{"formula": "Rh2CuInB", "sg": "P4/mmm", "xc": "PBEsol", "resistivity times mean free path, ρλ (in the basal plane) [10⁻¹⁶ Ω m²]": 21.99, "resistivity times mean free path, ρλ (along c) [10⁻¹⁶ Ω m²]": 10.18, "Poisson's ratio (Hill average)": 0.340, "longitudinal speed of sound in a polycrystal [km/s]": 5.409, "transverse speed of sound in a polycrystal [km/s]": 2.664, "elastic Debye temperature [K]": 375.9}
{"formula": "orthorhombic AlTlSrTeSe3", "sg": "Aem2", "xc": "HISS", "theoretical band gap [eV]": 1.17}
{"formula": "cubic CuAg", "sg": "Pm-3m", "case": "on the lattice of PdCu", "xc": "r²SCAN", "density of states within about 0.2 eV of the Fermi level [states/eV per atom]": 0.259, "mean Fermi velocity [10⁵ m/s]": 13.61, "Drude plasma energy (mean over directions) [eV]": 9.588, "resistivity times mean free path, ρλ (mean over directions) [10⁻¹⁶ Ω m²]": 7.104}
{"formula": "orthorhombic ordered Si0.5Ge0.5", "sg": "Pmma", "case": "at 3 GPa", "xc": "r²SCAN", "longest distance from Ge to its first shell of neighbours [Å]": 2.411, "change in volume [%]": -3.235}
{"formula": "tetragonal Zn2BaSb", "sg": "P4mm", "xc": "r²SCAN", "density [g/cm³]": 5.554, "mean distance to the nearest neighbour [Å]": 2.943, "lattice constant a [Å]": 4.218, "lattice constant c [Å]": 6.551, "mean distance from the Zn site to its 6 nearest neighbours [Å]": 2.913}
{"formula": "tetragonal GaMnV", "sg": "I4mm", "xc": "r²SCAN", "density of states within about 0.2 eV of the Fermi level [states/eV per atom]": 0.971, "mean Fermi velocity [10⁵ m/s]": 2.359}
{"formula": "GeSn2Se6", "sg": "C2/m", "xc": "HSE06+D3(BJ)", "theoretical band gap [eV]": 0.94}
{"formula": "trigonal ordered Zr0.75Hf0.25Al2", "sg": "P3m1", "xc": "BEEF-vdW", "density of states within about 0.4 eV of the Fermi level [states/eV per atom]": 0.377}
{"formula": "monoclinic BiLaCs2Te4", "sg": "P2/m", "xc": "PBEsol", "volume [Å³/atom]": 40.8}
{"formula": "rhombohedral Al4PtSi", "sg": "R-3m", "xc": "LDA", "remark": "doubtful: it includes the strain energy of another functional's geometry", "formation energy [eV/atom]": -0.47}
{"formula": "tetragonal InLaCa2O", "sg": "P4/mmm", "xc": "MACE-MPA-0 (machine-learned potential)", "volume [Å³/atom]": 24.5}
{"formula": "Mg3BN3", "sg": "P63/mmc", "measured": "volume = 12.46 Å³/atom (diffraction)", "xc": "PET-OMat-S (machine-learned potential)", "volume [Å³/atom]": 12.7}
{"formula": "rhombohedral Mo2Ti3", "sg": "R-3m", "xc": "LDA (VWN)", "density of states within about 0.2 eV of the Fermi level [states/eV per atom]": 1.300}
{"formula": "cubic Co4RhTa", "sg": "F-43m", "xc": "LDA", "net magnetic moment [μB/atom]": 0.83}
{"formula": "monoclinic PtBaAs2", "sg": "P2/m", "xc": "HSE06", "density of states within about 0.2 eV of the Fermi level [states/eV per atom]": 0.087, "shear modulus (Hill average) [GPa]": 31.52, "Young's modulus (Hill average) [GPa]": 80.68, "Poisson's ratio (Hill average)": 0.280, "longitudinal speed of sound in a polycrystal [km/s]": 3.616, "transverse speed of sound in a polycrystal [km/s]": 2.000}
{"formula": "orthorhombic PdRhYLa", "sg": "Amm2", "case": "on the lattice of LaYRhNi", "xc": "HSE06", "theoretical band gap [eV]": 0.00}
{"formula": "Nb3CoAl3Ga2", "sg": "P-62m", "xc": "PBEsol", "transverse speed of sound in a polycrystal [km/s]": 3.272, "elastic Debye temperature [K]": 440.2}
{"formula": "trigonal BiTa2Na3O9", "sg": "P-3m1", "xc": "SCAN", "remark": "doubtful: it includes the strain energy of another functional's geometry", "formation energy [eV/atom]": -2.28}
{"formula": "monoclinic Zn3Cd2MgTe6", "sg": "Cm", "xc": "PBEsol", "lowest optical phonon at the zone centre (negative if imaginary) [cm⁻¹]": 32.05}
{"formula": "cubic ordered Mg0.75Zn0.25S", "sg": "P-43m", "xc": "PBEsol", "mean electronic relative permittivity": 4.551, "long-wavelength refractive index (mean over directions)": 2.133, "birefringence (extraordinary less ordinary index)": 0.000}
{"formula": "orthorhombic NiV2", "sg": "Fmmm", "xc": "MEAM (force field)", "remark": "doubtful: it relaxed to a cell whose proportions differ from the given one's by over 8%", "shear modulus (Hill average) [GPa]": 70.03, "Young's modulus (Hill average) [GPa]": 185.6, "Poisson's ratio (Hill average)": 0.325, "longitudinal speed of sound in a polycrystal [km/s]": 6.234, "transverse speed of sound in a polycrystal [km/s]": 3.175, "elastic Debye temperature [K]": 452.9}
{"formula": "MgYZn2In", "sg": "I-4m2", "xc": "PBEsol", "lowest optical phonon at the zone centre (negative if imaginary) [cm⁻¹]": 90.47}
{"formula": "CaSc2HfO6", "sg": "R-3", "xc": "PBEsol+U", "theoretical smallest direct gap [eV]": 4.530}
{"formula": "monoclinic PtNb3Ta", "sg": "Cm", "xc": "PET-OMat-S (machine-learned potential)", "volume [Å³/atom]": 17.6}
{"formula": "monoclinic ordered Sn0.25Si0.75O2", "sg": "C2/m", "xc": "PBEsol", "shear modulus (Hill average) [GPa]": 163.6, "Young's modulus (Hill average) [GPa]": 406.7, "Poisson's ratio (Hill average)": 0.243, "longitudinal speed of sound in a polycrystal [km/s]": 9.650, "transverse speed of sound in a polycrystal [km/s]": 5.621}
{"formula": "cubic FeBaO3", "measured": "FeBaO3 (R3m): volume = 13.08 Å³/atom (293 K, diffraction)", "xc": "PET-OMat-S (machine-learned potential)", "volume [Å³/atom]": 13.1}
{"formula": "tetragonal Zn3AuPt2", "sg": "P4/mmm", "case": "at 4.5 GPa", "xc": "r²SCAN", "remark": "without LO-TO splitting", "highest zone-center phonon frequency [cm-1]": 218}
{"formula": "tetragonal CuMoTi", "sg": "P4/nmm", "case": "-0.75% biaxial strain in the (100) plane", "xc": "PET-MAD-S 1.6 (machine-learned potential)", "volume [Å³/atom]": 14.4}
{"formula": "monoclinic ZnVBr4", "sg": "C2/m", "xc": "HSE06+D3(BJ)", "remark": "not the ground state", "bulk modulus [GPa]": 28}
{"formula": "tetragonal CuNb2", "sg": "P4/nmm", "xc": "HSEsol", "density of states within about 0.4 eV of the Fermi level [states/eV per atom]": 0.553}
{"formula": "ZnHgS2", "sg": "P3m1", "xc": "PBEsol", "formation energy [eV/atom]": -0.48}
{"formula": "monoclinic AgNaF2", "sg": "P21/m", "xc": "HSE06", "theoretical band gap [eV]": 2.52}